DFT results

PBEsol predicts that the (001) surface of tetragonal WSi2 in I4/mmm (15.6 Å film) has a density of states within about 0.2 eV of the Fermi energy of 0.365 states/eV per atom. r²SCAN+rVV10 predicts that the rock-salt YAs(001) surface (23.0 Å slab) has a density of states within about 0.2 eV of the Fermi energy of 0.057 states/eV per atom. PBEsol gives the FeTi<sub>2</sub>S<sub>4</sub>(001) surface in C2/m, monoclinic (5.1 Å slab) (remark: doubtful) a density of states within about 0.2 eV of the Fermi energy of 0.699 states/eV per atom. PBE+SOC predicts that the (001) surface of Pd in Fm-3m (5.9 Å film) has a density of states within about 0.2 eV of the Fermi energy of 2.171 states/eV per atom. PBE gives the Hf<sub>2</sub>TiC<sub>3</sub>(010) surface in Cmmm, orthorhombic (6.8 Å slab) a density of states within about 0.2 eV of the Fermi energy of 0.219 states/eV per atom. PBEsol gives the ThGe<sub>2</sub>(001) surface in Cmcm, orthorhombic (4.0 Å slab) (remark: doubtful) a density of states within about 0.2 eV of the Fermi energy of 0.611 states/eV per atom. PBE+D3(BJ) predicts that a 2D sheet of NbSe<sub>2</sub> in P6<sub>3</sub>/mmc, hexagonal (3-layer-thick film) has a density of states within about 0.2 eV of the Fermi energy of 0.861 states/eV per atom. PBE+D3(BJ) gives CeLaTe<sub>6</sub> in Amm2, orthorhombic (remark: doubtful) a density of states within about 0.2 eV of the Fermi energy of 0.626 states/eV per atom and a spin polarization near E<sub>F</sub> of 59.39 %. PBEsol gives Fe<sub>2</sub>CoPd in Cmcm, orthorhombic a density of states within about 0.2 eV of the Fermi energy of 0.736 states/eV per atom, a spin polarization near E<sub>F</sub> of -56.74 % and a maximum local spin moment of 2.686 μB. r²SCAN+rVV10 gives Ni<sub>2</sub>SiGe in Pmc2<sub>1</sub>, orthorhombic a density of states within about 0.2 eV of the Fermi energy of 0.242 states/eV per atom. PBE predicts that the (110) surface of RuCoSi2 in P4/mmm (4.1 Å film) has a density of states within about 0.2 eV of the Fermi energy of 0.757 states/eV per atom. PBE gives the TiVO<sub>4</sub>(100) surface in Cmmm, orthorhombic (9.7 Å slab) a density of states within about 0.2 eV of the Fermi energy of 0.324 states/eV per atom, a spin polarization near E<sub>F</sub> of 97.60 % and a maximum local spin moment of 0.974 μB. r2SCAN predicts that the Co<sub>4</sub>SiGe<sub>3</sub>(010) surface in Cm, monoclinic (9.1 Å slab) has a density of states within about 0.2 eV of the Fermi energy of 0.688 states/eV per atom. LDA predicts that a 2D sheet of AgCdSb<sub>3</sub> in I4mm, tetragonal (1-layer-thick film) has a density of states within about 0.2 eV of the Fermi energy of 0.375 states/eV per atom. PBE gives a (100)-oriented film of VO<sub>2</sub> (thickness ≈ 9 Å, Se substituted for the outermost O) a density of states within about 0.2 eV of the Fermi energy of 0.465 states/eV per atom, a spin polarization near E<sub>F</sub> of 72.80 % and a maximum local spin moment of 1.063 μB. LDA predicts that a sheet of Bi2Te3-type In2Te3 in R-3m (3 layers) has a density of states within about 0.2 eV of the Fermi energy of 0.353 states/eV per atom. PW91 predicts that a (010)-oriented film of CoNiSi<sub>2</sub> (about 12 Å thick, orientation given in the ordered crystal's axes, with iridium in place of the outermost cobalt) has a density of states within about 0.2 eV of the Fermi energy of 0.419 states/eV per atom. PBEsol predicts that the (100) surface of TaMoN in P4/nmm (6.1 Å film) has a density of states within about 0.2 eV of the Fermi energy of 0.684 states/eV per atom. PBEsol predicts that the (110) surface of MgHg2 in I4/mmm (11.1 Å film) has a density of states within about 0.2 eV of the Fermi energy of 0.350 states/eV per atom. PBE+D3(BJ) gives a 2D sheet of BiVSe<sub>4</sub> in P2/m, monoclinic (1-layer-thick film) (remark: doubtful: the cell's symmetry or starting geometry may have kept it from a lower structure) a density of states within about 0.2 eV of the Fermi energy of 0.479 states/eV per atom, a spin polarization near E<sub>F</sub> of 47.81 % and a maximum local spin moment of 0.790 μB. PBE gives the Li<sub>2</sub>PdAl(110) surface in F-43m, cubic (8.6 Å slab) (remark: doubtful) a density of states within about 0.2 eV of the Fermi energy of 0.458 states/eV per atom. optB86b-vdW gives the CaCo<sub>2</sub>Ge<sub>2</sub>(101) surface in I4/mmm, tetragonal (3.7 Å slab) a density of states within about 0.2 eV of the Fermi energy of 1.008 states/eV per atom. PBE predicts that the Ir<sub>2</sub>Cu(101) surface in I4/mcm, tetragonal (7.1 Å slab) has a density of states within about 0.2 eV of the Fermi energy of 1.092 states/eV per atom. r2SCAN predicts that the MgTaN<sub>2</sub>(110) surface in P4/mmm, tetragonal (8.7 Å slab) has a density of states within about 0.2 eV of the Fermi energy of 0.160 states/eV per atom. PBEsol gives MnAu<sub>2</sub> in I4/mmm, tetragonal a density of states within about 0.2 eV of the Fermi energy of 0.312 states/eV per atom, a ⟨v<sub>F</sub>⟩ of 8.133 10⁵ m/s, a spin polarization near E<sub>F</sub> of -0.35 % and a maximum local spin moment of 3.811 μB. Measurements on it find an ordered moment of 3.5 μB (for Mn). r2SCAN predicts that the hexagonal close-packed Y(11-20) surface (3.6 Å slab) has a density of states within about 0.2 eV of the Fermi energy of 2.742 states/eV per atom. optB88-vdW gives the In(10-10) surface in P6<sub>3</sub>/mmc, hexagonal (11.4 Å slab) a density of states within about 0.2 eV of the Fermi energy of 0.515 states/eV per atom. LDA gives a (001)-oriented film of WMo<sub>2</sub> (~13 Å thick ({110} of the parent cubic lattice), outermost Mo replaced by Ru) a density of states within about 0.2 eV of the Fermi energy of 1.141 states/eV per atom. PBEsol gives a (10-10) film of Zn (about 12 Å thick, with Ga for the outermost Zn) a density of states within about 0.2 eV of the Fermi energy of 0.308 states/eV per atom. revPBE predicts that a (10-10) film of AuSn (about 8 Å thick) has a density of states within about 0.2 eV of the Fermi energy of 0.493 states/eV per atom. revPBE gives the (100) surface of PdAu in P4/nmm (7.2 Å film) a density of states within about 0.2 eV of the Fermi energy of 0.960 states/eV per atom. PBE predicts that the (100) surface of CoNiSi in Pmn21 (3.7 Å film) has a density of states within about 0.2 eV of the Fermi energy of 1.446 states/eV per atom.